| compound | symmetry | case | theory | result | experimental value |
|---|---|---|---|---|---|
| rhombohedral ordered ZnSe<sub>0.5</sub>Te<sub>0.5</sub> | R3m, rhombohedral | -1% [0001] uniaxial strain | PBE0@PBE | calculated E<sub>g</sub>^dir 2.135 eV | unstrained ZnSe0.5Te0.5 (alloy, F-43m): band gap 2.3 eV |
| rhombohedral TiSiC<sub>2</sub> | R3m, rhombohedral | - | optB88-vdW | conduction-band effective mass 0.71 m_0 | - |
| tetragonal LaScNiO<sub>4</sub> | I4mm, tetragonal | under an applied pressure of 6 GPa | PBE | magnetization M 0.07 μB/atom | - |
| orthorhombic CoCuAl | Pmmm, orthorhombic | - | PBE | density of states within about 0.2 eV of the Fermi energy 0.899 states/eV per atom; spin polarization near the Fermi level -64.72 %; highest spin moment of any atom 1.762 Bohr magnetons | - |
| Mg6SeTe5 | Cmmm | +2.4% biaxial strain in the (001) plane | PBEsol | wavenumber of the lowest-lying optical phonon at the Brillouin zone centre (negative if imaginary) -78.80 cm-1 | - |
| FePtNi6 | P4/mmm | +1% uniaxial strain along [110] | PBE | lattice parameter a 3.627 Å; lattice parameter c 7.128 Å; mass density 10.68 g/cc; avg. NN distance r<sub>NN</sub> 2.504 Å; shortest Fe–neighbor distance in the first coordination shell 2.488 Å; d<sub>max</sub> from Fe to its first coordination shell 2.577 Å | - |
| tetragonal NaMgAs | P4/nmm, tetragonal | -1.5% [001] uniaxial strain | PBE | V/N 23.2 Å³/atom | unstrained NaMgAs (P4/nmm): volume 23.26 Å³/atom (diffraction) |
| trigonal ordered W<sub>0.5</sub>Mo<sub>0.5</sub>S<sub>2</sub> | P-3m1, trigonal | - | rev-vdW-DF2 | V/N 17.9 Å³/atom | - |
| trigonal GaAl<sub>2</sub>As<sub>2</sub>Sb | P3m1, trigonal | in the GaAl<sub>2</sub>P<sub>2</sub>Sb lattice | PET-OMat-S (machine-learned potential) | B<sub>0</sub> 80 GPa | - |
| monoclinic KH<sub>2</sub>PO<sub>3</sub>S | Cm, monoclinic | - | GW (G0W0@PBE) | calculated E<sub>g</sub>^dir 7.442 eV | - |
| cubic Ba<sub>2</sub>ZrTiO<sub>6</sub> | Fm-3m, cubic | uniaxially strained by +1.5% along [110], zero transverse strain | PET-OMat-S+D3(BJ) (machine-learned potential) | strain energy 2.796 meV per atom; uniaxial stress (+ tensile, − compressive) 4.243 GPa | - |
| orthorhombic AgInOSe | Pmm2, orthorhombic | - | PBE+D3(BJ) | formation enthalpy -0.16 eV atom⁻¹ | - |